## TiNi$_{2}$ in Cmcm, no. 63
hybrid DFT (HSE06) results
volume: 12.1 Å³ per atom

## Ba2SrMn2O8 in R-3m, -0.75% biaxial strain in the (0001) plane
MACE-MPA-0 (machine-learned potential) results
volume: 15.4 Å³ per atom

## CaIrGaZn in R3m, no. 160
optB88-vdW results
volume: 20.8 Å³ per atom

## CdZr3N in Pmmm
r²SCAN+rVV10 results
volume: 18.5 Å³ per atom

## TiWV2Ge2 in P4mm
DFT-PBEsol results
volume: 14.4 Å³ per atom

## NaLiAu$_{2}$F$_{8}$ in C2/m, no. 12
DFT-PBEsol results
volume: 14.4 Å³ per atom

## V8Rh in I4/mmm
hybrid DFT (HSE06) results
volume: 13.0 Å³ per atom

## BaAs$_{2}$P in C2/m, no. 12
PET-OMAD-S (machine-learned potential) results
volume: 26.1 Å³ per atom

## Ti$_{2}$CuGe in P4/mmm, no. 123
N12 results
volume: 14.4 Å³ per atom

## CdZn4Se2Te3 in R3m, -1% uniaxial strain along [1-100]
DFT (r2SCAN) results
volume: 27.3 Å³ per atom

## NiGe in P2$_{1}$3, no. 198
DFT (LDA) results
volume: 12.3 Å³ per atom
experimental value: NiGe (Pnma): volume = 13.40 Å³/atom (diffraction)

## MgScCuTe$_{3}$ in P2$_{1}$/m, no. 11
DFT-PBEsol results
volume: 24.5 Å³ per atom

## Fe$_{2}$CoB$_{2}$ in P2/m, no. 10
DFT-PBEsol results
volume: 8.4 Å³ per atom

## La2IrTe in R-3m
BEEF-vdW results
volume: 31.0 Å³ per atom

## ZrV$_{4}$Hf in F$\bar{4}$3m, no. 216
PET-MAD-S 1.6 (machine-learned potential) results
volume: 16.6 Å³ per atom

## CeNiO3 in R-3c
PET-OMat-S (machine-learned potential) results
volume: 11.9 Å³ per atom

## CaPd$_{2}$AsP$_{3}$ in Imm2, no. 44, +2.4% biaxial strain in the (001) plane
DFT (r2SCAN) results
volume: 20.5 Å³ per atom

## HgZn$_{3}$Se$_{4}$ in P$\bar{4}$3m, no. 215
Stillinger-Weber (force field) results
volume: 24.0 Å³ per atom

## Al3P2Sb in Imm2
DFT (r2SCAN) results
volume: 23.1 Å³ per atom

## CaYPt$_{2}$ in P4/mmm, no. 123
DFT-PBEsol results
volume: 20.6 Å³ per atom

## Ta$_{2}$ZrVN$_{4}$ in P4mm, no. 99
DFT-PBEsol results
remark: not the ground state; doubtful
volume: 10.4 Å³ per atom

## TaIrPtNi in I$\bar{4}$m2, no. 119
DFT-PBEsol results
volume: 14.1 Å³ per atom

## Ta$_{3}$WO$_{6}$ in R3, no. 146
HSE12 results
volume: 11.1 Å³ per atom

## TaB in Cmcm, no. 63, -0.8% biaxial strain in the (001) plane
DFT (LDA) results
volume: 10.8 Å³ per atom
experimental value: unstrained TaB (Cmcm): volume = 11.21 Å³/atom (diffraction)

## ZnSnSb$_{2}$ in I$\bar{4}$2d, no. 122, +0.75% biaxial strain in the (110) plane
r²SCAN+SOC results
volume: 31.9 Å³ per atom

## Rh$_{3}$PtGa$_{2}$ in P$\bar{3}$m1, no. 164
DFT (r2SCAN) results
volume: 14.0 Å³ per atom

## In$_{2}$Ga$_{5}$As$_{6}$Sb in R3m, no. 160
hybrid DFT (HSE06) results
volume: 25.3 Å³ per atom

## NbAu in Cmme
DFT (r2SCAN) results
volume: 17.7 Å³ per atom

## AlPGeS in P3m1, no. 156
DFT (LDA) results
volume: 21.1 Å³ per atom

## CsZnInF$_{6}$ in P312, no. 149
r²SCAN+SOC results
volume: 19.2 Å³ per atom

## Sc$_{4}$TiO$_{8}$ in C2/m, no. 12, -0.75% biaxial strain in the (010) plane
rigid-ion Morse (force field) results
remark: doubtful: it relaxed to a cell whose proportions differ from the given one's by over 8%
volume: 13.2 Å³ per atom

## Sn$_{2}$Ge$_{7}$Si$_{3}$ in P3m1, no. 156
HISS results
volume: 23.6 Å³ per atom